Simulation summary

Calculations on ordered RuGe0.5Si0.5 (space group P2_1) (-1.6% strain applied along the [010] axis) with GW (G0W0@PBE) (remark: doubtful: the step to a band edge, which was taken from another method's bands, may not hold here) yield a theoretical band gap of 0.28 eV. As measured, unstrained RuGe0.5Si0.5 (alloy, P213) has a band gap of 0.2 eV (electrical transport).

Calculations on Hf2Ti2VN5 (space group I4/mmm) with r²SCAN yield a theoretical band gap of 0.00 eV.

Calculations on cubic barium titanate with GW (G0W0@PBE) yield a theoretical band gap of 3.12 eV. As measured, it has a band gap of 3.41 eV (thermal gap from high-temperature equilibrium conductivity (above 600 C), conductivity minimum vs PO2).

Calculations on ordered Sn0.5Ge0.5Se (space group Pmc2_1) with GW (G0W0@PBE) yield a theoretical band gap of 0.90 eV.

With HSE06@PBE, we obtain for CdZn2S3 (space group R3) (+2% biaxial strain in the (0001) plane) a theoretical band gap of 2.57 eV.

Calculations on corundum-type indium oxide ((0001) biaxial strain, ε = +2%) with PBEsol yield a theoretical band gap of 0.92 eV. Measurements on unstrained In2O3 (corundum type, R-3c) find a band gap of 3.0 eV (approximate).

Calculations on Co7Ir3 (space group P3m1) ((0001) biaxial strain, ε = +0.5%) with PBEsol yield a theoretical band gap of 0.00 eV.

Calculations on Rb4S4V (space group P-43m) ((110) biaxial strain, ε = +1%) with PBE yield a theoretical band gap of 0.00 eV.